| Compound | Symmetry | Case | Theory | Remark | Result | lab value |
|---|---|---|---|---|---|---|
| Cs₄BeAs₂ | R3̄m | - | MACE-MPA-0 (machine-learned potential) | - | elastic constant C11 17.93 GPa; elastic constant C12 10.95 GPa; elastic constant C13 6.66 GPa; elastic constant C33 30.73 GPa; elastic constant C44 1.02 GPa | - |
| MgZrGa6 | P4/mmm | - | DFT (LDA) | - | density of states within about 0.2 eV of the Fermi level 0.363 states/eV per atom | - |
| NaBiSe₂ | R3m | - | DFT-PBEsol | doubtful; without LO-TO splitting | highest zone-center phonon frequency 175 cm-1 | - |
| TlMgBiBr₆ | P312 | - | AM05 | - | mean electron effective mass 0.89 m_e | - |
| PdAuAg | I4mm | - | DFT-PBEsol | - | resistivity times mean free path, ρλ (mean over directions) 9.196 10⁻¹⁶ Ω m²; resistivity times mean free path, ρλ (in the basal plane) 8.297 10⁻¹⁶ Ω m²; resistivity times mean free path, ρλ (along c) 11.74 10⁻¹⁶ Ω m²; Poisson's ratio (Hill average) 0.379; longitudinal speed of sound in a polycrystal 3.942 km/s; transverse speed of sound in a polycrystal 1.738 km/s | - |
| Cs₂CdGeS₄ | I4̄ | - | DFT-HSE06 | - | lowest optical phonon at the zone centre (negative if imaginary) 41.16 cm⁻¹ | - |
| NiCu₂In₄ | R3̄m | in the unit cell of NiAu₂In₄ | DFT-HSE06 | - | lowest optical phonon at the zone centre (negative if imaginary) 55.85 cm⁻¹ | - |
| AlB2-type magnesium diboride | P6/mmm | - | DFT-PBEsol | - | volume 9.5 Å³/atom | volume = 9.68 Å³/atom (diffraction) |
| Mn2NiPt9 | P-3m1 | - | PET-OMat-S (machine-learned potential) | without LO-TO splitting | highest zone-center phonon frequency 202 cm-1 | - |
| Cu₂Sn | P3̄m1 | in the unit cell of Cu₂Al | DFT-PBEsol | - | computed band gap 0.00 eV | - |
| Sn3Ge2S10 | P-3m1 | -2.4% biaxial strain in the (0001) plane | rVV10 | - | energy relative to the unstrained cell 12.00 meV/atom; mean in-plane stress, positive in tension -3.744 GPa | - |
| Hf₂VRu | P4/mmm | - | PBEsol+SOC | not the ground state | density of states within about 0.2 eV of the Fermi level 1.230 states/eV per atom; largest spin moment on one atom 0.907 μB; largest orbital moment on one atom, in size 0.088 μB | - |
| SrTa₂Si₂C | P4/mmm | - | MACE-MPA-0 (machine-learned potential) | - | formation energy -0.43 eV/atom | - |
| Hf8AlPb3 | P422 | - | DFT-HSE06 | - | formation energy -0.17 eV/atom | - |
| AlSnO3 | P-31m | - | DFT-r2SCAN | - | formation energy -2.37 eV/atom | - |
| Na₂Sc₂S₃Te | C2 | - | DFT-PBEsol | - | mean distance from the Sc site to its 3 nearest neighbours 2.422 Å | - |